DFT results

Task: estimate the DFT-r2SCAN result for Pb2Cd3SeTe4 (I4mm) (at 4.5 GPa).
Answer: cell parameter a 4.309 angstrom, unit cell dimension c 29.83 angstrom, calculated density 8.041 g cm⁻³, avg. NN distance rNN 2.905 angstrom, shortest bond length from Te to its first coordination sphere 2.828 angstrom and maximum distance from Te to its first-shell neighbors 3.152 angstrom

Q: What does HSE06+D3 give for TiSn3SSe7 (#156) (-1.5% biaxial strain in the (0001) plane)?
A: The cell parameter a is 3.674 angstrom, the unit cell dimension c is 25.36 angstrom, the calculated density is 5.538 g cm⁻³, the avg. NN distance rNN is 2.624 angstrom, the shortest bond length from Se to its first coordination sphere is 2.572 angstrom and the maximum distance from Se to its first-shell neighbors is 2.663 angstrom.

Task: estimate the MACE-MPA-0 (machine-learned potential) result for ilmenite-type ZnSnO3 (#148).
Answer: stiffness matrix element C44 22.68 GPa, VRH Poisson's ratio 0.383, longitudinal acoustic velocity (polycrystalline average) 5.582 km s⁻¹, S-wave velocity of the polycrystalline material 2.430 km s⁻¹ and Debye temperature ΘD from the average sound velocity 358.0 K

Task: estimate the DFT-r2SCAN result for CoPd2PtTe6 (#148).
Answer: cell parameter a 6.947 angstrom, unit cell dimension c 16.69 angstrom, calculated density 8.803 g cm⁻³, avg. NN distance rNN 2.619 angstrom, shortest bond length from Co to its first coordination sphere 2.572 angstrom and maximum distance from Co to its first-shell neighbors 2.572 angstrom

Task: estimate the DFT-PBEsol result for TiPt2CoGe2 (#187).
Answer: E_f -0.3 eV/atom

Task: estimate the DFT-PBEsol result for CaHfPb2O6 (#99) (remark: doubtful).
Answer: hole eff. mass (directional harmonic avg.) 1.879 m_e

Q: What does DFT-PBEsol give for Cu12Zn3Sn (#123) (at 16 GPa)?
A: The volume per atom is 11 A^3/atom.

Task: estimate the vdW-DF3-opt2 result for ZnAu2Ga (#194) (at 5 GPa).
Answer: volume per atom 17 A^3/atom

Task: estimate the DFT-r2SCAN result for K4CdCl6 (#167) (-3% biaxial strain in the (0001) plane).
Answer: volume per atom 27 A^3/atom
When unstrained K4CdCl6 (R-3c) is measured, the volume is 28.41 Å³/atom (diffraction).

Task: estimate the rVV10 result for C6H4F8N2O6 (#2) (-1.5% uniaxial strain along [100]) (remark: doubtful).
Answer: electron effective mass m* 7.47 m_e

Q: What does DFT-r2SCAN give for Ir4AuSn5 (#123) (remark: doubtful)?
A: The electronic density of states near the Fermi level (within about 0.2 eV) is 0.565 states/eV per atom.

Task: estimate the DFT-r2SCAN result for CaBi2NbO6 (#146).
Answer: volume per atom 14 A^3/atom

Task: estimate the SOGGA result for Sc2MnCuC (#123) (remark: not the ground state; doubtful).
Answer: magnetocrystalline anisotropy energy (MAE, easy axis positive) -0.063 meV/atom

Q: What does DFT-r2SCAN give for K2HgSnS2Te2 (#42)?
A: The calculated density is 3.959 g cm⁻³, the avg. NN distance rNN is 2.701 angstrom, the cell parameter a is 8.444 angstrom, the lattice parameter b is 9.109 angstrom, the unit cell dimension c is 15.64 angstrom and the mean distance d_avg of the 4 nearest atoms from the K site is 3.246 angstrom.

Q: What does DFT-HSE06 give for RuCoCuAl (#99) (remark: doubtful: the cells may be in different spin or electronic states, so their differences needn't come from the stated change)?
A: The electronic density of states near the Fermi level (within about 0.2 eV) is 0.366 states/eV per atom, the spin polarisation of the electronic states near the Fermi level is -46.67 % and the maximum local spin moment is 1.747 μ_B.

Q: What does rVV10 give for Ga4Al4Se7S (#156) (+3% biaxial strain in the (0001) plane)?
A: The strain energy per atom is 14.04 meV/atom and the average in-plane stress (σxx + σyy)/2 (tensile > 0) is 2.818 GPa.

Q: What does DFT-r2SCAN give for BaYNaSe3 (#63)?
A: The electron effective mass m* is 0.53 m_e.

Task: estimate the DFT-HSE06 result for InGa3PAs3 (#156).
Answer: calculated min. direct gap 0.842 eV

Q: What does PET-OMat-S (machine-learned potential) give for Co2NiPd (P4/nmm)?
A: The stiffness matrix element C44 is 115.6 GPa, the VRH Poisson's ratio is 0.294, the longitudinal acoustic velocity (polycrystalline average) is 5.470 km s⁻¹, the S-wave velocity of the polycrystalline material is 2.953 km s⁻¹ and the Debye temperature ΘD from the average sound velocity is 428.1 K.

Task: estimate the DFT-r2SCAN result for PdPtGe (#186) (+2.4% biaxial strain in the (0001) plane).
Answer: volume per atom 16 A^3/atom

Q: What does vdW-DF give for InB4P2As3 (#44)?
A: The volume per atom is 16 A^3/atom.

Task: estimate the SOGGA result for Re3Fe2Co3 (#6).
Answer: net magnetization 0.0 μ_B/atom

Task: estimate the SevenNet-l3i5 (machine-learned potential) result for Ti5Al2C3 MAX phase (-1% biaxial strain in the (11-20) plane).
Answer: volume per atom 13 A^3/atom

Task: estimate the DFT-HSE06 result for Sr2HfTiO6 (#87) (+3% shear strain between [001] and [110]).
Answer: electron effective mass m* 0.70 m_e

Task: estimate the DFT-HSE06 result for Mo5Cu2 (#12).
Answer: electronic density of states near the Fermi level (within about 0.2 eV) 0.465 states/eV per atom

Task: estimate the vdW-DF2 result for Sr2CoPO6 (#225).
Answer: electronic density of states near the Fermi level (within about 0.2 eV) 0.476 states/eV per atom, spin polarisation of the electronic states near the Fermi level -99.87 % and maximum local spin moment 2.789 μ_B

Q: What does DFT-r2SCAN give for Sc4CSeS2 (P-1) (-1.2% biaxial strain in the (001) plane)?
A: The volume per atom is 17 A^3/atom.

Q: What does DFT-r2SCAN give for hexagonal FeGe (+1.6% uniaxial strain along [11-20])?
A: The calculated band-gap energy is 0.0 eV.
When unstrained FeGe (hexagonal kagome (CoSn type), P6/mmm) is measured, the band gap is 0 eV (metallic, no gap).

Q: What does HSE06+D3(BJ) give for C9H6FeO8 (#2) (at 1.5 GPa) (remark: without LO-TO splitting)?
A: The maximum zone-center phonon frequency (no LO-TO splitting) is 3232 cm⁻¹.

Q: What does DFT-PBEsol give for Ge6Si3C (#160) (+2.4% biaxial strain in the (0001) plane)?
A: The electronic density of states near the Fermi level (within about 0.2 eV) is 0.066 states/eV per atom, the strain energy per atom is 12.91 meV/atom and the average in-plane stress (σxx + σyy)/2 (tensile > 0) is 4.221 GPa.

Task: estimate the MS-PBEl result for ZrPt6Ag (P4/mmm) (+1.2% biaxial strain in the (001) plane).
Answer: electronic density of states near the Fermi level (within about 0.2 eV) 0.860 states/eV per atom, strain energy per atom 3.657 meV/atom and average in-plane stress (σxx + σyy)/2 (tensile > 0) 3.079 GPa

Q: What does PET-OMAD-S (machine-learned potential) give for Ti2ZrSiGe5 (#5)?
A: The lowest optical phonon frequency at Γ (imaginary shown as negative) is 84.19 cm⁻¹.